r2SCAN run on RhFr2F5 [P4/mmm] finished: volume per atom = 23.2 Å3/atom
r2SCAN run on Pd2B [Pnnm], ε_[001] = +2%, uniaxial finished: volume per atom = 12.8 Å3/atom; vs measured: unstrained Pd2B (Pnnm): volume 12.47 Å³/atom (diffraction)
rev-vdW-DF2 run on Se2S [C2], ε_biax = +1.2% in the (010) plane finished: volume per atom = 25.1 Å3/atom
GAM run on Zr3HfY4Sb4 [C2/m] finished: volume per atom = 25.3 Å3/atom
HSE06+D3 run on C2N2 [Pbca], pressure: 1 GPa finished: volume per atom = 15.6 Å3/atom
optB88-vdW run on A-type La2O3, ε_[11-20] = +3%, uniaxial finished: volume per atom = 16.6 Å3/atom; vs measured: unstrained La2O3 (Ia-3): volume 18.62 Å³/atom (diffraction)
WC run on TiSc2S4 [Cmmm] finished: volume per atom = 18.5 Å3/atom
LDA run on InSbCl6 [P312] finished: volume per atom = 26.5 Å3/atom
r2SCAN run on akimotoite (MgSiO3) [R-3], ε_[1-100] = +1.5%, uniaxial finished: volume per atom = 8.8 Å3/atom; vs measured: unstrained MgSiO3 (R-3): volume 8.75 Å³/atom (diffraction)
PET-OMat-S (machine-learned potential) run on Al2GaScN4 [Cmmm], ε_biax = -1% in the (100) plane finished: volume per atom = 9.5 Å3/atom
r²SCAN-L run on Pt4WHf [Pmmm] finished: volume per atom = 16.2 Å3/atom
PBEsol run on YLiSSe [R3m] finished: volume per atom = 20.9 Å3/atom
HSE06 run on Al8P4As3Sb [P3m1] finished: volume per atom = 22.3 Å3/atom
r2SCAN run on SnAl2Ag3Sr6 [C2] finished: volume per atom = 33.2 Å3/atom
MACE-MPA-0 (machine-learned potential) run on GaAlCu2S2Se2 [C2] finished: volume per atom = 20.7 Å3/atom
WC run on BiCu2LiS4 [I-42m] finished: volume per atom = 20.8 Å3/atom